Simulation summary

| Compound | Symmetry | Case | Method | Remark | Result | experiment |
|---|---|---|---|---|---|---|
| Cd2V2O7 | C2/m | (111) surface | r2SCAN | - | surface energy 0.67 J/m2 | - |
| Cu₆SnO₈ | Fm3̄m | - | r2SCAN | - | net magnetic moment 0.00 μB/atom | - |
| Sc₃Ni₂Si₃ | Cmcm | - | r2SCAN | - | net magnetic moment 0.00 μB/atom | - |
| scandium oxide | R3̄c | - | HSE06 | - | calculated least direct gap 6.19 eV; density 3.94 g/cm³; energy above competing phases 40 meV/atom | Sc2O3 (bixbyite, Ia-3): band gap = 6.3 eV; Sc2O3 (cubic, Ia-3): density = 3.864 g/cm³ (298 K) |
| LaMoO₄ | P2₁/c | - | HSE06 | - | formation energy -2.65 eV/atom | - |
| Ca₅Sb₂Te₂ | R3̄m | - | HSE06 | - | calculated band gap 1.90 eV | - |
| YBi₇V₂₄O₇₂ | C2 | - | r2SCAN | - | density 4.12 g/cm³; energy above competing phases 48 meV/atom; cohesive energy 5.57 eV/atom | - |
| Ti₃Tc₂In(0 0 1) slab | P4/mmm | - | RPBE | - | adsorption energy of OH by RPBE -1.55 eV; adsorption energy of Cl by RPBE -2.15 eV; adsorption energy of Cl less that of OH by RPBE -0.598 eV | - |
| SrCdGeS₄ | Ama2 | - | r²SCAN+rVV10 | - | volume 24.3 Å³/atom | - |
| KAlSb₄(1 0 1) slab | Pnma | - | r2SCAN | on (101), C next to Al, H to Sb | energy of CH4's fragments side by side in r2SCAN 0.93 eV | - |
| orpiment (arsenic trisulfide) | - | - | r²SCAN+D4 | - | formation energy -0.17 eV/atom | formation enthalpy = -22.156 kcal/mol (orpiment, 298 K) |
| SrCr₂O₄ | Pmmn | - | r2SCAN | - | volume 12.5 Å³/atom | volume = 12.51 Å³/atom (diffraction) |
| ScIr₃B | Pm3̄m | - | r²SCAN+rVV10 | - | net magnetic moment 0.00 μB/atom | - |
| Hf₅Sn₂ | Cmcm | - | r2SCAN | - | density 11.96 g/cm³; energy above competing phases 39 meV/atom; cohesive energy 5.77 eV/atom; states at Fermi level 0.55 per eV per atom | - |
| K₃BP₂(1 1 1̄) slab | C2/c | - | band alignment (HSE06, as a correction to r²SCAN+rVV10) | about 0.9 eV more on a face of like energy | margin for making hydrogen at pH 7 by HSE06 3.06 eV | - |
| ZnCN2 | I-42d | - | r2SCAN | - | bulk modulus 79 GPa | - |